DFT results

Task: estimate the HSE06+D3 result for C₁₇H₁₅NO₄ (space group P1, triclinic) (at 6 GPa).
Answer: lattice parameter a 5.700 angstrom, b-axis lattice constant 7.120 angstrom, c lattice constant 7.303 angstrom, crystal density 1.755 g/cm3, mean nearest-neighbour distance 1.117 angstrom and d_min(O–first shell) 0.973 angstrom
Measurements on C17H15NO4 (P1) find a = 6.472, b = 7.728, c = 7.996 Å (single crystal, 293.15 K, single-crystal X-ray diffraction, on the paper's own axes).

Task: estimate the r²SCAN result for IrRh₃Al₁₂ (space group Imm2, orthorhombic).
Answer: lattice parameter a 4.257 angstrom, b-axis lattice constant 15.48 angstrom, c lattice constant 7.373 angstrom, crystal density 5.637 g/cm3 and mean nearest-neighbour distance 2.501 angstrom

Task: estimate the GGA-PBE result for TbCrPb (space group Pnma).
Answer: lattice parameter a 7.615 angstrom, b-axis lattice constant 4.516 angstrom and c lattice constant 8.617 angstrom

Q: What does r²SCAN give for RaMoF₆ (space group R3̄m, rhombohedral)?
A: The lattice parameter a is 7.644 angstrom, the c lattice constant is 7.461 angstrom, the crystal density is 5.752 g/cm3 and the mean nearest-neighbour distance is 2.074 angstrom.

Q: What does r²SCAN give for Ru₇Rh₂Ni (space group P3m1, trigonal)?
A: The lattice parameter a is 2.696 angstrom, the c lattice constant is 21.12 angstrom, the crystal density is 12.14 g/cm3, the mean nearest-neighbour distance is 2.602 angstrom, the d_min(Rh–first shell) is 2.580 angstrom and the maximum first-shell Rh–neighbour separation r_max is 2.696 angstrom.

Q: What does GGA-PBEsol give for Co2Pt4AuCu (space group P4mm)?
A: The lattice parameter a is 2.717 angstrom, the c lattice constant is 14.96 angstrom, the crystal density is 17.42 g/cm3, the mean nearest-neighbour distance is 2.614 angstrom, the d_min(Au–first shell) is 2.717 angstrom and the maximum first-shell Au–neighbour separation r_max is 2.895 angstrom.

Q: What does GGA-PBEsol give for FeNi₆Sb (space group P4/mmm, tetragonal)?
A: The lattice parameter a is 3.608 angstrom, the c lattice constant is 7.098 angstrom, the crystal density is 9.520 g/cm3 and the mean nearest-neighbour distance is 2.477 angstrom.

Task: estimate the HSE result for AlB₂N₂P (space group P3m1, trigonal) (at 4 GPa).
Answer: lattice parameter a 2.944 angstrom, c lattice constant 14.72 angstrom, crystal density 3.233 g/cm3, mean nearest-neighbour distance 1.694 angstrom, d_min(B–first shell) 1.515 angstrom and maximum first-shell B–neighbour separation r_max 1.953 angstrom

Task: estimate the r²SCAN result for Mg2NiAl (space group P63/mmc).
Answer: lattice parameter a 4.245 angstrom, c lattice constant 8.520 angstrom, crystal density 3.354 g/cm3, mean nearest-neighbour distance 2.636 angstrom, d_min(Ni–first shell) 2.451 angstrom and maximum first-shell Ni–neighbour separation r_max 2.451 angstrom

Task: estimate the GGA-PBEsol result for LaMnNP (space group P4/nmm, tetragonal).
Answer: lattice parameter a 3.766 angstrom, c lattice constant 8.173 angstrom, crystal density 6.842 g/cm3, mean nearest-neighbour distance 2.046 angstrom, d_min(La–first shell) 2.481 angstrom and maximum first-shell La–neighbour separation r_max 2.673 angstrom

Task: estimate the HSE06+D3 result for AgGaP₂SeS₅ (space group P1, triclinic).
Answer: lattice parameter a 6.055 angstrom, b-axis lattice constant 6.109 angstrom, c lattice constant 6.913 angstrom, crystal density 3.723 g/cm3 and mean nearest-neighbour distance 2.151 angstrom

Task: estimate the r²SCAN result for ordered In₀.₈Al₀.₂P₀.₈Sb₀.₂ (space group Imm2, orthorhombic) (-1.5% equibiaxial strain in (001)).
Answer: lattice parameter a 4.139 angstrom, b-axis lattice constant 4.139 angstrom, c lattice constant 30.17 angstrom, crystal density 4.703 g/cm3, mean nearest-neighbour distance 2.530 angstrom and d_min(Al–first shell) 2.414 angstrom